Calculations on TiTaO4 (space group I-4m2, #119) with DFT-r2SCAN yield a D(E) averaged from about 0.2 eV below to about 0.2 eV above EF of 0.444 states/eV per atom, a DOS spin polarization near EF of 85.18 % and a highest spin magnetic moment among all atomic sites of 0.681 μB.
Calculations on Pd3AgCuIn (space group P3m1, #156) with DFT-PBEsol yield a D(E) averaged from about 0.2 eV below to about 0.2 eV above EF of 0.361 states/eV per atom.
With DFT-PBEsol, we obtain for Co3Pd3Sb2 (space group P4mm) (on the lattice of Co3Ni3Sb2) a D(E) averaged from about 0.2 eV below to about 0.2 eV above EF of 0.568 states/eV per atom, a DOS spin polarization near EF of -18.13 % and a highest spin magnetic moment among all atomic sites of 0.730 μB.
Calculations on MnPdCoPt5 (space group Pmm2, #25) with DFT-PBEsol yield a D(E) averaged from about 0.2 eV below to about 0.2 eV above EF of 1.229 states/eV per atom, a DOS spin polarization near EF of -2.95 % and a highest spin magnetic moment among all atomic sites of 3.433 μB.
With DFT (LDA), we obtain for Nb3Au (space group Pm-3n) a D(E) averaged from about 0.2 eV below to about 0.2 eV above EF of 1.438 states/eV per atom.
With rev-vdW-DF2, we obtain for CuInSb (space group I4mm, #107) (remark: doubtful) a D(E) averaged from about 0.2 eV below to about 0.2 eV above EF of 0.423 states/eV per atom and a ⟨vF⟩ of 8.603 10⁵ m/s.
Calculations on TaMo3N4 (space group R-3m, #166) with DFT (LDA) yield a D(E) averaged from about 0.2 eV below to about 0.2 eV above EF of 0.607 states/eV per atom.
Calculations on Fe2PtCo (space group I4/mmm) (on the lattice of Fe2PtPd) with DFT-PBEsol yield a D(E) averaged from about 0.2 eV below to about 0.2 eV above EF of 1.046 states/eV per atom, a ⟨vF⟩ of 3.110 10⁵ m/s, a DOS spin polarization near EF of -68.36 %, a highest spin magnetic moment among all atomic sites of 2.805 μB, a ħω_p (directional average) of 5.746 eV and a basal-plane Drude plasma energy ħω_p of 5.891 eV.
Calculations on ZrMoTe4 (space group P-6m2, #187) (+4.5% biaxial strain parallel to (0001), zero out-of-plane strain) with DFT (LDA) (remark: doubtful) yield a D(E) averaged from about 0.2 eV below to about 0.2 eV above EF of 0.323 states/eV per atom.
Calculations on SbNbAs2Cl2 (space group P-6m2) with PBE+D3(BJ) yield a D(E) averaged from about 0.2 eV below to about 0.2 eV above EF of 0.539 states/eV per atom.
Calculations on δ′-niobium nitride (space group P63/mmc, #194) (+3% biaxial strain parallel to (0001), zero out-of-plane strain) with PBEsol+SOC yield a D(E) averaged from about 0.2 eV below to about 0.2 eV above EF of 0.246 states/eV per atom and a ⟨vF⟩ of 4.357 10⁵ m/s.
Calculations on InNi3 (space group I4/mmm, #139) (constrained to the TaNi3 lattice) with DFT-PBE yield a D(E) averaged from about 0.2 eV below to about 0.2 eV above EF of 1.093 states/eV per atom, a ⟨vF⟩ of 2.641 10⁵ m/s and a highest spin magnetic moment among all atomic sites of 0.000 μB.
With DFT (LDA), we obtain for ordered CrHf0.5Zr0.5N2 (space group Cmmm, #65) a D(E) averaged from about 0.2 eV below to about 0.2 eV above EF of 0.375 states/eV per atom, a DOS spin polarization near EF of 17.44 % and a highest spin magnetic moment among all atomic sites of 2.529 μB.
With DFT-PBEsol, we obtain for CsCl-type LiAu (space group Pm-3m) (+1.5% shear strain between [001] and [110]) a D(E) averaged from about 0.2 eV below to about 0.2 eV above EF of 0.249 states/eV per atom, an energy difference ΔE with respect to the unstrained lattice of 0.534 meV atom⁻¹ and a shear stress τ of 0.787 GPa.
Calculations on HfMoN2 (space group P-3m1, #164) (P = 7.5 GPa) with DFT-PBEsol (remark: doubtful) yield a D(E) averaged from about 0.2 eV below to about 0.2 eV above EF of 0.254 states/eV per atom.
With DFT-PBE, we obtain for HfAl (space group P-6m2) (-2% uniaxial strain along [1-100]) a D(E) averaged from about 0.2 eV below to about 0.2 eV above EF of 1.074 states/eV per atom, a ⟨vF⟩ of 3.789 10⁵ m/s, an energy difference ΔE with respect to the unstrained lattice of 1.209 meV atom⁻¹ and a uniaxial stress (+ tensile, − compressive) of -0.970 GPa.
With DFT-PBE, we obtain for Ba2RuNbO6 (space group P4/mmm, #123) (ε_biax = +1% in the (001) plane) a D(E) averaged from about 0.2 eV below to about 0.2 eV above EF of 0.263 states/eV per atom, a DOS spin polarization near EF of -44.39 %, a highest spin magnetic moment among all atomic sites of 0.993 μB, an energy difference ΔE with respect to the unstrained lattice of 2.633 meV atom⁻¹ and an average in-plane stress (tensile positive) of 3.291 GPa.
Calculations on mercurous molybdate (space group I4/mmm, #139) with WC yield a D(E) averaged from about 0.2 eV below to about 0.2 eV above EF of 0.397 states/eV per atom.
Calculations on Ga3SbSe3Te3 (space group Cm, #8) with DFT-PBEsol (remark: doubtful) yield a D(E) averaged from about 0.2 eV below to about 0.2 eV above EF of 0.061 states/eV per atom.
With PW91, we obtain for HfPtSi2 (space group Pmn21, #31) (ε_biax = -2.4% in the (001) plane) a D(E) averaged from about 0.2 eV below to about 0.2 eV above EF of 0.310 states/eV per atom.
With DFT-r2SCAN, we obtain for AlB2-type yttrium diboride a D(E) averaged from about 0.2 eV below to about 0.2 eV above EF of 0.285 states/eV per atom, a ⟨vF⟩ of 6.515 10⁵ m/s, a GH of 157.7 GPa, a Young's modulus (Voigt–Reuss–Hill average) of 360.0 GPa, an elastic modulus C11 of 370.4 GPa and an elastic modulus C12 of 48.58 GPa.
With DFT (LDA), we obtain for Mo4MnFeB4 (space group P4/m) a D(E) averaged from about 0.2 eV below to about 0.2 eV above EF of 0.594 states/eV per atom, a DOS spin polarization near EF of -5.66 % and a highest spin magnetic moment among all atomic sites of 1.497 μB.
Calculations on ordered Zr0.5Ti0.5TaSi2 (space group Pmm2, #25) with DFT-r2SCAN yield a D(E) averaged from about 0.2 eV below to about 0.2 eV above EF of 0.449 states/eV per atom.
With PBE+D4, we obtain for K (space group Im-3m) a D(E) averaged from about 0.2 eV below to about 0.2 eV above EF of 0.725 states/eV per atom, a ⟨vF⟩ of 8.466 10⁵ m/s, a GH of 1.44 GPa, a Young's modulus (Voigt–Reuss–Hill average) of 4.02 GPa, an elastic modulus C11 of 7.20 GPa and an elastic modulus C12 of 6.34 GPa. Experimentally, K (Im-3m) has a shear modulus of 1.3 GPa (bcc), a Young's modulus of 3.4 GPa, a C11 of 3.7 GPa (300 K) and a C12 of 3.14 GPa (bcc, single crystal, 298 K).
With DFT-PBE, we obtain for Bi2RuFeO6 (space group R3, #146) (-1.5% axial strain in the [0001] direction) a D(E) averaged from about 0.2 eV below to about 0.2 eV above EF of 0.660 states/eV per atom, a DOS spin polarization near EF of 38.10 %, a highest spin magnetic moment among all atomic sites of 3.493 μB, an energy difference ΔE with respect to the unstrained lattice of 0.710 meV atom⁻¹ and a uniaxial stress (+ tensile, − compressive) of -0.925 GPa.
With DFT-r2SCAN, we obtain for a freestanding sheet of titanium ditelluride a D(E) averaged from about 0.2 eV below to about 0.2 eV above EF of 0.373 states/eV per atom.
With DFT (LDA), we obtain for monoclinic cobalt monogermanide (ε_biax = +2.4% in the (001) plane) a D(E) averaged from about 0.2 eV below to about 0.2 eV above EF of 0.590 states/eV per atom and an average in-plane stress (tensile positive) of 7.729 GPa.
Calculations on Fe4Pd (space group R-3m, #166) with DFT-r2SCAN yield a D(E) averaged from about 0.2 eV below to about 0.2 eV above EF of 0.629 states/eV per atom, a DOS spin polarization near EF of -60.32 % and a highest spin magnetic moment among all atomic sites of 2.985 μB.
With DFT-PBE, we obtain for Nb4N3 (space group I4/mmm, #139) (constrained to the Mo4N3 lattice) a D(E) averaged from about 0.2 eV below to about 0.2 eV above EF of 0.349 states/eV per atom.
Calculations on AuPd3 (space group Pm-3m, #221) (constrained to the AuCu3 lattice) with DFT-r2SCAN (remark: doubtful) yield a D(E) averaged from about 0.2 eV below to about 0.2 eV above EF of 0.991 states/eV per atom.
Calculations on Ti4C3N (space group R-3m, #166) with DFT-PBE yield a D(E) averaged from about 0.2 eV below to about 0.2 eV above EF of 0.211 states/eV per atom.
Calculations on TiLi2Al (space group Fm-3m, #225) with DFT (LDA) yield a D(E) averaged from about 0.2 eV below to about 0.2 eV above EF of 0.581 states/eV per atom and a ⟨vF⟩ of 3.308 10⁵ m/s.